Compound, Space group, System, Method, Remark, Result, experiment
AgScO2, #123, -, r2SCAN+D3(BJ), -, V/N 14 Å³/atom, -
yttrium orthotantalate (YTaO4), #115, -, PBE, doubtful, me* 0.70 m_0, -
Pd3Ni4Ge4Si, #107, -, PET-OMat-S (machine-learned potential), without LO-TO splitting, highest optical phonon frequency at Γ 317 cm⁻¹, -
PbMnS3, #186, -, PBE, -, total magnetic moment per atom 0.6 μB per atom, -
In2AsP, #156, -, rSCAN, -, theoretical minimum direct energy gap 0.517 eV, -
W3Ta5, #35, -, PET-OMat-S (machine-learned potential), -, softest optical mode frequency at q = 0 (negative if unstable) 33.39 cm⁻¹, -
Nb5MoN6, Amm2, -, rev-vdW-DF2, doubtful: it includes the strain energy of another functional's geometry, formation energy -1.2 eV per atom, -
In6P5As, C222, -0.8% biaxial strain in the (001) plane, PET-MAD-S 1.6 (machine-learned potential), without LO-TO splitting, highest optical phonon frequency at Γ 327 cm⁻¹, -
InGa2AlO6, Cm, +2% uniaxial strain along [010], LDA, doubtful: it includes the strain energy of another functional's geometry, strain energy per atom 4.931 meV/atom, -
GaInN2, #166, in the GaScN2 lattice, PBEsol, doubtful, εs 33, -
rock-salt NaF, Fm-3m, -, HSEsol, -, theoretical minimum direct energy gap 8.392 eV, band gap 11.6 eV (NaCl structure)
ScAl3O6, R32, R32 order with 38% unlike pairs, PBE, doubtful: it includes the strain energy of another functional's geometry, energy relative to the ordered R3 structure 4.101 meV/atom, -
Re2WMoTe8, #6, 6 GPa, PBE+D3(BJ), -, electronic density of states near the Fermi level (within about 0.4 eV) 0.406 states/eV per atom, -
Mg4GeSiO8, #156, -, PET-MAD-S 1.6 (machine-learned potential), -, V/N 11 Å³/atom, -
FePI, #31, -, PBE, -, directionally averaged hole effective mass (harmonic mean) 0.556 m_0, -
In3Ga2P3As2, #44, -, r2SCAN, -, V/N 24 Å³/atom, -
SnSi3CGe3, Cm, -1.5% biaxial strain in the (001) plane, PET-MAD-S 1.6 (machine-learned potential), -, V/N 19 Å³/atom, -
zinc-blende aluminum monophosphide, -, under biaxial strain of +1% in the (111) plane, PBEsol, -, V/N 21 Å³/atom, -
InAlSb2, R3m, -, LAK, -, V/N 34 Å³/atom, -
Zr3GeO8, #121, uniaxially strained by +1% along [100], PBE, -, V/N 11 Å³/atom, unstrained Zr3GeO8 (I-42m): volume 10.91 Å³/atom (diffraction)
Al4PAs3, Amm2, -, r2SCAN, without LO-TO splitting, highest optical phonon frequency at Γ 405 cm⁻¹, -
cubic calcium hafnium oxide, -, -, WC, doubtful, directionally averaged hole effective mass (harmonic mean) 1.264 m_0, -
Sr2Ti2Sb2OF2, I4/mmm, -, PBE, -, V/N 20 Å³/atom, -
Hf2Zr2SnS10, #164, under biaxial strain of +0.75% in the (0001) plane, r2SCAN+rVV10, -, directionally averaged hole effective mass (harmonic mean) 0.692 m_0, -